Simulation summary

SrGaTlS$_4$ in P4/nbm by r2SCAN meta-GGA → electron effective mass 0.34 m_e
CuZn2Al in Pmm2 by DFT (PBEsol) → frequency of the lowest Γ-point optical mode (negative values denote imaginary frequencies) 102.5 cm-1, electron-phonon coupling strength λ 0.284, electronic mean free path at T = 300 K 17.41 nm
Nb$_5$Zn in P$\bar{6}$2m, cell parameters taken from Zr$_5$Zn by DFT (PBEsol) → average distance from each atom to its closest neighbor 3.062 Å, average distance from the Nb site to its 12 nearest neighbors 3.091 Å
Nb$_3$MoS$_8$ in R3m, (0001) in-plane biaxial strain of +3% by r²SCAN+D3(BJ) (remark: without LO-TO splitting) → highest phonon wavenumber at q = 0 (without LO–TO splitting) 391 cm-1
CsNa$_2$BiBr$_6$ in R3, (0001) in-plane biaxial strain of +1.2% by DFT (PBEsol) (remark: without LO-TO splitting) → highest phonon wavenumber at q = 0 (without LO–TO splitting) 164 cm-1
Li$_2$Mg$_2$SbAs in P4mm by DFT (PBEsol) → formation enthalpy -0.54 eV atom⁻¹
Rh$_3$PtGa$_2$ in P2/m by DFT (PBEsol) → atomic volume 13.8 Å^3/atom
Cu$_2$GaAlS$_4$ in I$\bar{4}$2m by HSE06 hybrid DFT → formation enthalpy -0.85 eV atom⁻¹
BaCuGe$_3$ in I4mm by HSE12 → bulk modulus K 64 GPa
CaSc2Ir3 in P4/mmm by DFT (PBEsol) → atomic volume 17.1 Å^3/atom
PtN2 in Pa-3, -1.5% uniaxial strain along [001] by r2SCAN meta-GGA → frequency of the lowest Γ-point optical mode (negative values denote imaginary frequencies) 181.8 cm-1, ε$_∞$ (isotropic average) 17.26, zero-frequency electronic refractive index (directional average) 4.154
NiAs-type IrSn, pressure: 1.5 GPa by r2SCAN meta-GGA → calculated band-gap energy 0.00 eV
wurtzite CdTe by B1WC (remark: without LO-TO splitting) → highest phonon wavenumber at q = 0 (without LO–TO splitting) 150 cm-1; vs experiment: CdTe (F-43m): highest zone-centre phonon 141 cm⁻¹ (Raman scattering)
ZrTa$_2$ in Fd$\bar{3}$m by HSE06 hybrid DFT → average DOS within approximately ±0.2 eV of the Fermi level 1.908 states/eV per atom
TiMoPt2Al4 in Pmmm by r2SCAN meta-GGA → average DOS within approximately ±0.2 eV of the Fermi level 0.672 states/eV per atom
Au$_2$WS$_4$ in I$\bar{4}$2m by r2SCAN meta-GGA → calculated band-gap energy 0.84 eV